First-principles data

| formula | symmetry | theory | volume per atom [Å3/atom] | observed |
|---|---|---|---|---|
| half-Heusler AuCaBi | - | r2SCAN meta-GGA | 27.5 | volume 26.80 Å³/atom (diffraction) |
| IrPTe | Pca21, #29 | BEEF-vdW | 19.2 | - |
| YSc2GaN4 | Pmm2, #25 | HSE06 hybrid DFT | 14.4 | - |
| ZnHgBi2As2 | Pm | AM05 | 23.9 | - |